DFT results

At the PET-MAD-S 1.6+D3(BJ) (machine-learned potential) level, Cu₂HfS₃ [P2₁/m] shows a mean atomic volume of 18.5 Å³/atom. At the MACE-MPA-0 (machine-learned potential) level, AuSO4 [I-4] shows a mean atomic volume of 14.8 Å³/atom. In experiments on AuSO4 (Pbca), the volume is 14.71 Å³/atom (diffraction). At the PBEsol level, SrCa4O5 [C2/m] shows a mean atomic volume of 14.2 Å³/atom. According to PBEsol, SrGaAlS4 [P4/nbm] has a mean atomic volume of 22.9 Å³/atom. According to PET-OMAD-S (machine-learned potential), Mg₂Zn₂SnHg₃Te₈ [C2] has a mean atomic volume of 33.6 Å³/atom. According to PBEsol, CdHg₃S₂SeTe [Amm2] has a mean atomic volume of 28.4 Å³/atom. At the r2SCAN level, Ag₅Cu [Cm] shows a mean atomic volume of 16.4 Å³/atom. At the r2SCAN level, Cs₃K₂NaP₃H₃ [R3] shows a mean atomic volume of 30.3 Å³/atom. At the PBEsol level, Sc₃IrRh₂Sn₃ [P6̄2m] shows a mean atomic volume of 18.6 Å³/atom. At the r2SCAN level, RuRh2Pd [P4/mmm] shows a mean atomic volume of 14.0 Å³/atom. At the r2SCAN+SOC level, TaAuAl [P4/nmm] shows a mean atomic volume of 17.0 Å³/atom. According to r2SCAN, Zr2BiO2 [I4/mmm] has a mean atomic volume of 16.3 Å³/atom. At the PBEsol level, CdCuBi₄S₈ [C2/m] shows a mean atomic volume of 22.9 Å³/atom. At the r2SCAN level, TlKS [Pnma] shows a mean atomic volume of 30.5 Å³/atom. According to LDA, Li₂SiSe₃ [Cmc2₁] has a mean atomic volume of 21.8 Å³/atom. At the PBEsol level, LiBaBiI₆ [P312] shows a mean atomic volume of 41.8 Å³/atom. At the PBEsol level, UVC₂ [Pnma] shows a mean atomic volume of 11.6 Å³/atom. At the r2SCAN level, Sr₃Ca₃Ga₄P₈ [C2] shows a mean atomic volume of 23.7 Å³/atom. According to r2SCAN, Y5PtAu4 [P4/mmm] has a mean atomic volume of 22.7 Å³/atom. According to PET-OMat-S (machine-learned potential), NiAuSn₄ [P4/mmm] has a mean atomic volume of 23.5 Å³/atom. At the SevenNet-l3i5 (machine-learned potential) level, alpha-Co₂Si shows a mean atomic volume of 10.7 Å³/atom. In the lab, Co2Si (Pnma) shows a volume of 10.89 Å³/atom (diffraction). According to r2SCAN, In₄GaAsSb₄ [R3m] has a mean atomic volume of 32.6 Å³/atom. At the SevenNet-l3i5 (machine-learned potential) level, cubic AgTaO₃ shows a mean atomic volume of 12.8 Å³/atom. When AgTaO3 (R3c) is measured, the volume is 12.10 Å³/atom (diffraction). According to r2SCAN, YCo₄Sn₆ [I4̄2m] has a mean atomic volume of 18.8 Å³/atom. According to PET-OMAD-S (machine-learned potential), Zr₃SnN [Cmcm] has a mean atomic volume of 17.9 Å³/atom. According to MEAM (force field), MnFe₃Ni₆ [P2₁/m] has a mean atomic volume of 11.4 Å³/atom. According to rigid-ion Morse (force field), GeTiO4 [Pmmm] has a mean atomic volume of 9.9 Å³/atom. According to HSE06, HfSe₂ [Pca2₁] has a mean atomic volume of 22.6 Å³/atom. At the PBEsol level, Tb₂Fe₂CSi₂ [C2/m] shows a mean atomic volume of 14.8 Å³/atom. According to HSE06, MgHg3ZnTe5 [R3m] has a mean atomic volume of 33.8 Å³/atom. At the OFR2 level, Mg₆ZnAl [Cmmm] shows a mean atomic volume of 19.7 Å³/atom. At the SevenNet-0 (machine-learned potential) level, MgYAuAg [F4̄3m] shows a mean atomic volume of 21.2 Å³/atom.